According to r2SCAN meta-GGA, Sc₂HfN (scandium hafnium nitride) (C222₁) has a volume per atom of 17.8 A^3/atom.
According to r2SCAN+rVV10, Cu₂RuS₃ (copper ruthenium sulfide) (C2/m) has a theoretical density of 5.70 g/cm3, an energy above the convex hull of competing phases of 258 meV atom⁻¹, a cohesive energy (E_coh) of 4.25 eV per atom and a D(E_F) of 0.30 per eV per atom.
According to r2SCAN+U, GeV₂O₆ (P4₂/mnm) has a heat of formation of -2.28 eV per atom.
According to DFT (PBEsol), LuVGe (I4/mmm) (remark: the magnetic order is undecided) has a total magnetic moment per atom of 0.07 μB per atom.
According to r2SCAN meta-GGA, the Cr-Pd-Ag compound CrPd₅Ag₄ (R3̄m) has a heat of formation of -0.08 eV per atom.
At the r2SCAN+rVV10 level, LiHgBi (F-43m) shows a theoretical density of 8.63 g/cm3, an energy above the convex hull of competing phases of 78 meV atom⁻¹, a cohesive energy (E_coh) of 1.84 eV per atom and a D(E_F) of 0.10 per eV per atom.
At the r2SCAN+rVV10 level, Al2SnAs2 (I41md) shows a volume per atom of 25.3 A^3/atom.
According to r2SCAN+rVV10, YInHfTe₅ (yttrium indium hafnium telluride) (P1̄) has a heat of formation of -0.97 eV per atom.
At the r2SCAN+DMFT on the frontier bands at 600 K, paramagnetic level, MgV2O4 (I41/a) (bands: r2scan, kelvin: 600) shows a paramagnetic band gap from DMFT on the frontier bands of 2 eV and a long-lived local moment from DMFT on the frontier bands of 2 Bohr magnetons.
At the r2SCAN meta-GGA level, the (100) face of V-In-Sn compound V₉InSn₂ (P4₂/mmc) shows a surface energy per unit area of 1.95 J m⁻².
According to r2SCAN+rVV10, Ga(CO₃)F (Pnma) has a total magnetic moment per atom of 0.00 μB per atom.
At the r2SCAN meta-GGA level, the tetragonal Pt₂MnGa (213) surface shows a workfunction of 4.51 eV.
At the HSE06 hybrid DFT level, MnGa(AsO₄)₂ (C2/c) shows a calculated minimum vertical gap between the valence and conduction bands of 4.51 eV, a theoretical density of 3.54 g/cm3 and an energy above the convex hull of competing phases of 28 meV atom⁻¹.
According to r2SCAN meta-GGA, the (100) surface of triclinic WO3 (P-1) has a surface energy per unit area of 1.00 J m⁻².
At the r2SCAN meta-GGA level, the (001) face of Mn-Ir-Al compound Mn₂Ir₂Al (I4/mmm) shows a workfunction of 3.08 eV.
At the r2SCAN+rVV10 level, In₄BiAs₃ (indium bismuth arsenide) (I4̄2m) shows a theoretical density of 6.11 g/cm3, an energy above the convex hull of competing phases of 25 meV atom⁻¹, a cohesive energy (E_coh) of 3.04 eV per atom and a D(E_F) of 0.00 per eV per atom.
According to r2SCAN meta-GGA, Th2Se3 (Pmc21) has a theoretical density of 8.46 g/cm3, a cohesive energy (E_coh) of 5.74 eV per atom and a D(E_F) of 0.581 per eV per atom.
According to r2SCAN+rVV10, LiScZrON₂ (Imm2) has a heat of formation of -2.30 eV per atom.
At the r2SCAN meta-GGA level, the K₈MnGa₇O₁₆(OH)₄ (001) surface (P1) (treated as non-magnetic) shows a surface energy per unit area of 0.15 J m⁻².
At the r2SCAN meta-GGA level, NiCrO3 (R-3) (remark: the magnetic order is undecided) shows a largest site-resolved magnetic moment of 1.70 Bohr magnetons and a net magnetization of 0.00 T.
According to the learned potential PET-OMATPES, at its own relaxed structure and not DFT's, Hf₂Ni₅N (hafnium nickel nitride) (C2) has a volume after relaxation with a machine learning potential of 12.17 A^3/atom, an E_f (MLIP energies, MLIP-relaxed geometries) of -0.655 eV per atom and a MLIP energy above competing phases (MLIP-relaxed structures) of 98 meV atom⁻¹.
As measured, ZrO2 (P21/c) has a cohesive energy of 7.59 eV per atom (atomization enthalpy at 298 K, from measured heats, thermochemical cycle). As measured, ZrO2 (phase not stated) has a density of 5.8 g/cm³ (ceramic, 298 K). At the r2SCAN meta-GGA level, ZrO₂ (zirconium oxide) (Pbcn) shows a theoretical density of 5.48 g/cm3 and a cohesive energy (E_coh) of 7.49 eV per atom.
At the r2SCAN+rVV10 level, Bi₂VTe₅ (bismuth vanadium telluride) (P1̄) (remark: the magnetic order is undecided) shows a largest site-resolved magnetic moment of 1.79 Bohr magnetons, a net magnetization of 0.07 T, a modulus of the electron spin polarization P(E_F) of 13 % and an energy by which FM order is favored over the best competing order of 0.0 meV per magnetic atom.
At the r2SCAN+U level, CuNi₂O₃ (copper nickel oxide) (C2/c) shows a calculated band-gap energy of 1.18 eV.
According to r2SCAN+rVV10, Bi₄O₅S (Aea2) has a heat of formation of -1.19 eV per atom.
At the r2SCAN meta-GGA level, the (100) surface of Mg3VNiCu (F-43m) shows a surface energy per unit area of 1.38 J m⁻².
At the G0W0 from HSE06 with spin-orbit coupling level, InSn₂As (indium tin arsenide) (R3m) (start: HSE06) shows an energy margin of the topological classification (G0W0) of 0.26 eV, a signed inversion gap at the G0W0 level (negative when bands are inverted) of -0.26 eV and a persistent inversion energy in the single-shot GW approximation of -0.26 eV.
In experiments on RuSe2 (Pa-3), the volume is 17.42 Å³/atom (diffraction). According to r2SCAN+rVV10, RuSe2 (P21/m) has a volume per atom of 20.2 A^3/atom.
At the r2SCAN meta-GGA level, BaHgGe2O6 (P21/c) shows a heat of formation of -1.84 eV per atom.
Experiment gives Bi2O3 (β (tetragonal)) a Young's modulus of 90 GPa (490 nm film on fused quartz, (021) oriented, nanoindentation). At the r2SCAN meta-GGA level, Bi₂O₃ (bismuth oxide) (P3₂21) shows a shear modulus G of 14 GPa and a modulus of elasticity in tension of 33 GPa.
At the HSE06 hybrid DFT level, Mn4SiTe2 (I4/mmm) shows a calculated band-gap energy of 0.99 eV.
According to HSE06+D3, MgCrC2O6 (C2/m) has a volume per atom of 11.2 A^3/atom.